Calculated properties

Compound & Symmetry & System & Method & Remark & Result & experiment \\
\hline
MgCuZn2Se4 & I-42m & (100) surface, 5.6 Å film & HSE06 & - & calculated band gap 0.00 eV & - \\
V3WRu2 & Cmmm & (010) surface, 12.7 Å film & HSEsol & - & calculated band gap 0.00 eV & - \\
RbLi2BiCl6 & R-3, no. 148 & - & HSE06 & - & calculated minimum direct energy gap 4.800 eV; reciprocal of the direction-averaged inverse hole effective mass 3.762 mₑ & - \\
Ni2InGa2 & - & (10-10)-oriented film, ≈11-Å-thick layer with the outermost Ga substituted by Al, indices in the ordered crystal's lattice basis & PBEsol & - & mean nearest-neighbour distance 2.389 angstrom; geometric thickness (center to center of the outermost atoms) 9.454 angstrom; shortest interatomic distance between a substituted site and the remainder of the film 2.328 angstrom & - \\
Zn6SeTe5 & Pm, no. 6 & neutral Zn on the Te site (site 5 of 5), 24-atom supercell, elemental reference states & TPSS & doubtful: it includes the strain energy of another functional's geometry & ΔEf 3.24 eV & - \\
Ca2CdBi2 & Cmc21, no. 36 & Hg-for-Cd substitution, 1 out of 6 & vdW-DF & doubtful: it includes the strain energy of another functional's geometry & ΔE_sub -0.17 eV & - \\
K4AuCuP2 & C2/m & - & PBEsol & - & modulus of rigidity (Hill average) 12.65 GPa; VRH-averaged elastic modulus E 32.64 GPa; max. Γ phonon freq. (computed cell) 339.8 cm-1; νH 0.290; polycrystalline longitudinal sound velocity 3.356 km s⁻¹; transverse elastic wave velocity in the polycrystal 1.825 km s⁻¹ & - \\
In2Ga3Al3P8 & Pm, no. 6 & Si-for-Al substitution (site 2 of 3), 1 out of 6 & PBEsol & doubtful: the moment doesn't fit the electron count, so bands are partly filled on this k-mesh & total spin moment per cell 0.542 μ_B; maximum site-projected spin moment 0.050 μ_B & - \\
(100)-oriented Ba4SbTe2Br surface & I4/mmm, no. 139 & 6.9-Å-thick slab & HISS & - & valence band maximum below the vacuum level 3.79 eV & - \\
lanthanum oxide bromide (LaOBr) & - & (101)-oriented film, thickness ~14 Å, Bi replacing the outermost La atoms & HSEsol & - & valence band maximum below the vacuum level 6.25 eV & - \\
CsKCl2F2 & I4mm, no. 107 & - & r2SCAN & - & lattice constant a 4.016 angstrom; c-axis lattice parameter 19.17 angstrom & - \\
Hf2Mn3Fe & R-3m, no. 166 & Mg-for-Mn substitution, 1 out of 12 & PBEsol & - & lattice constant a 4.856 angstrom; c-axis lattice parameter 12.14 angstrom; ⟨d⟩ from the doped site to its 6 NNs 2.541 angstrom; relative change in mean atomic volume 1.986 % & - \\
CdSn3Se4 & P4/mmm & - & BLYP & - & density of states within about 0.2 eV of the Fermi energy 0.083 states/eV per atom & - \\
NiAs-type aluminum monophosphide & - & Si-for-P substitution, 2.78% Si-doped & r2SCAN & - & lattice constant a 3.592 angstrom; c-axis lattice parameter 5.744 angstrom; ⟨d⟩ from the doped site to its 6 NNs 2.577 angstrom; relative change in mean atomic volume 0.377 % & - \\
Sr4RuFe3O12 & P4/mmm, no. 123 & neutral O self-interstitial, 40 atoms/cell & optPBE-vdW & doubtful & maximum site-projected spin moment 3.203 μ_B & - \\
Pt3Ag & C2/m, no. 12 & neutral O in an interstitial position, supercell of 36 atoms, under silver-rich conditions & PBEsol & doubtful: it relaxed to a cell whose proportions differ from the given one's by over 8% & ΔEf 1.63 eV & - \\
La5Rh2Au & Fmmm, no. 69 & - & PBEsol & - & density of states within about 0.4 eV of the Fermi energy 1.087 states/eV per atom & - \\
Zr3TiTa6Si8 & P1 & - & HSE06 & - & density of states within about 0.4 eV of the Fermi energy 0.287 states/eV per atom; E_mix (ref. Ti2Ta3Si4 and Zr2Ta3Si4, both P21/c) 2.837 meV atom⁻¹ & - \\
(100)-oriented Fe2Pt2PdNi2 surface & C2/m, no. 12 & 8.1-Å-thick slab & r2SCAN & - & mean nearest-neighbour distance 2.531 angstrom; film thickness (nucleus to nucleus) 7.193 angstrom; shortest nearest-neighbor distance 2.482 angstrom & - \\
Fe2CoPdNi2 & - & (100)-oriented film, ~11 Å thick, indexed on the ordered crystal's axes & HSE12s & - & calculated band gap 0.00 eV & - \\
Bi2S2Te & R3m, no. 160 & two-dimensional (2D) nanosheet, number of layers: 1 & PET-OMAD-S+D3(BJ) (machine-learned potential) & - & cleavage energy 0.66 J/m^2 & - \\
RuGaF6 & R-3 & - & r2SCAN & - & lattice constant a 4.955 angstrom; c-axis lattice parameter 13.42 angstrom & - \\
(010)-oriented AgBi2Se3Cl surface & P21/m, no. 11 & 6.1-Å-thick slab & HSE06 & - & electron affinity χ 3.93 eV & - \\
(010)-oriented AuAlS2 surface & P2/c, no. 13 & 10.6-Å-thick slab & mTASK & - & electron affinity χ 2.95 eV & - \\
(110)-oriented Sc3MoN4 surface & P2/c, no. 13 & 7.9-Å-thick slab & HSE12 & doubtful: it includes the strain energy of another functional's geometry & specific surface energy 2.09 J/m^2 & - \\
Zn4S3Se & Cm, no. 8 & - & DD-r²SCANH & - & calculated widest gap in the density of states around EF 3.250 eV; calculated occupied-unoccupied gap 3.250 eV & - \\
Ag3As2O8 & P-1, no. 2 & neutral Ag vacancy (4-fold site), 26 atoms/cell & HSE06 & - & density of states within about 0.4 eV of the Fermi energy 0.177 states/eV per atom & - \\
InAlSe3 & Cc, no. 9 & - & r²SCAN+D3(BJ) & - & lattice constant a 3.923 angstrom; unit-cell edge length b 20.30 angstrom; c-axis lattice parameter 6.434 angstrom & - \\
SrAgSi & P63/mmc, no. 194 & - & MS-PBEl & - & density of states within about 0.4 eV of the Fermi energy 0.636 states/eV per atom & - \\
LaYP2 & P4/mmm, no. 123 & Gd-for-Y substitution, 1 out of 8 & PBEsol & - & ΔE_sub 0.03 eV & - \\
L21 SmCu2In & - & - & SevenNet-0 (machine-learned potential) & not the ground state & average volume per atom 19.1 A^3/atom & volume 19.07 Å³/atom (diffraction) \\
YScRuAg & P4mm & - & r2SCAN & - & density of states within about 0.2 eV of the Fermi energy 0.559 states/eV per atom & - \\